Computed values

Formula, Symmetry, lab value, Functional, Result
Fe3(PO4)(OH)6·3H2O, No. 160, -, r²SCAN+U+rVV10, calculated minimum direct band gap 2.62 eV
InScFr2Cl6, No. 225, -, HSEsol, calculated minimum direct band gap 3.63 eV; density 4.15 g/cm³; decomposition energy (negative if stable) 28 meV per atom
WAg2CaS4, No. 28, -, r2SCAN, calculated minimum direct band gap 1.28 eV
LaLi6As3, No. 166, -, HSE06, calculated minimum direct band gap 1.48 eV; calculated E_gap with SO coupling 0.85 eV
MgTeO3, No. 163, -, HSE06, calculated minimum direct band gap 4.82 eV
MnTiO4, Cmmm, -, r²SCAN+U, calculated minimum direct band gap 1.25 eV
Ir2TiBa4O12, No. 166, -, PBE0, calculated minimum direct band gap 2.67 eV; density 7.56 g/cm³; decomposition energy (negative if stable) 3 meV per atom
TiCu2O4, No. 2, -, r2SCAN, calculated minimum direct band gap 0.68 eV
Fe2TiO5, Cmcm, "Fe2TiO5 (alloy, Cmcm): smallest direct gap = 2.16 eV (diffuse reflectance)", HSE06, calculated minimum direct band gap 3.53 eV
Cu(SO2)4(AsF6)2, P21/c, -, HSE06, calculated minimum direct band gap 4.57 eV
AlGa3N4, No. 156, "AlGa3N4 (alloy, P63mc): band gap = 3.95 eV (film, 106 nm, 300 K, spectroscopic ellipsometry)", HSE06, calculated minimum direct band gap 3.65 eV; density 5.45 g/cm³
B6C2F12, No. 148, -, HSE06, calculated minimum direct band gap 8.32 eV
Zr3N4, No. 227, "Zr3N4 (cubic (c-Zr3N4), I-43d): band gap = 1.6 eV", r2SCAN, calculated minimum direct band gap 1.15 eV
OsScPb2O6, No. 146, -, HSE06, calculated minimum direct band gap 2.46 eV; density 6.55 g/cm³; decomposition energy (negative if stable) -12 meV per atom
MoCrO4, No. 65, -, r²SCAN+U, calculated minimum direct band gap 0.27 eV
RuPSe, P21/c, -, r²SCAN+rVV10, calculated minimum direct band gap 0.97 eV
Tc4MoLa5LiKO18, No. 1, -, HSE06, calculated minimum direct band gap 1.63 eV; density 6.72 g/cm³; decomposition energy (negative if stable) 32 meV per atom
LiClO4, Pnma, -, HSE06, calculated minimum direct band gap 8.39 eV
AlGa4As5, No. 82, "Al0.2Ga0.8As (alloy, F-43m): band gap = 1.76 eV (film, low temperature, -400 mV bias, photocurrent onset)", HSE06, calculated minimum direct band gap 1.67 eV
CaSiF6, R-3, -, HSE06, calculated minimum direct band gap 10.20 eV
RuY2LuGdBr5, No. 134, -, HSE06, calculated minimum direct band gap 0.69 eV
CoTaS4, Cm, -, r²SCAN+rVV10, calculated minimum direct band gap 0.50 eV
Al2ZnGeSe6, No. 18, -, r²SCAN+rVV10, calculated minimum direct band gap 1.91 eV
CuGdO2, No. 166, -, HSE06, calculated minimum direct band gap 3.99 eV; calculated E_gap with SO coupling 3.85 eV